PBE run on cubic silver sulfide iodide (Ag3SI) (Pm-3m) finished: atomic volume = 24.9 Å^3/atom; vs measured: volume = 23.39 Å³/atom (diffraction)
PBE run on orthorhombic Hf2SnSe6 (Immm), P = 2 GPa finished: atomic volume = 23.9 Å^3/atom
PET-MAD-S 1.6 (machine-learned potential) run on B2 AlRu (Pm-3m) finished: atomic volume = 13.2 Å^3/atom; vs measured: volume = 13.39 Å³/atom (diffraction)
PBEsol run on monoclinic PtPdNi2 (C2/m), uniaxial [100] strain of +1% finished: atomic volume = 12.9 Å^3/atom
r²SCAN run on monoclinic TaNbW2C4 (P2/m), +0.5% biaxial strain parallel to (100) finished: atomic volume = 10.8 Å^3/atom
PBE run on nickel (Ni), FM finished: atomic volume = 10.9 Å^3/atom; vs measured: Ni (Fm-3m): volume = 10.94 Å³/atom (293 K, diffraction)
PBE+D3(BJ) run on Ta2WMoSe8 (P3m1) finished: atomic volume = 20.6 Å^3/atom
PBE+D3(BJ) run on cubic sodium selenoantimonate finished: atomic volume = 25.4 Å^3/atom; vs measured: volume = 26.38 Å³/atom (diffraction)
PET-OMat-S (machine-learned potential) run on B2 AlCo (Pm-3m) finished: atomic volume = 11.6 Å^3/atom
PBEsol run on monoclinic Ag3Cu2Cl5 (C2/m), -2% biaxial strain parallel to (010) finished: atomic volume = 20.6 Å^3/atom
r²SCAN run on Pb5S4Se (I4/mmm), at 1.5 GPa finished: atomic volume = 26.4 Å^3/atom
SCAN run on hexagonal K2Be2AsSb (P-6m2) finished: atomic volume = 24.9 Å^3/atom
PBE+D3(BJ) run on trigonal In4Ga4SSe7 (P3m1) finished: atomic volume = 26.5 Å^3/atom
PBE run on PdNiGeSi (Pmn21), +0.5% biaxial strain in the (100) plane finished: atomic volume = 14.5 Å^3/atom
r²SCAN+rVV10 run on zinc-blende InSb (F-43m), -1% uniaxial strain along [111] finished: atomic volume = 34.6 Å^3/atom; vs measured: unstrained InSb (F-43m): volume = 33.85 Å³/atom (diffraction)
SevenNet-l3i5 (machine-learned potential) run on cubic LaYAl2O6 (Fm-3m) finished: atomic volume = 10.7 Å^3/atom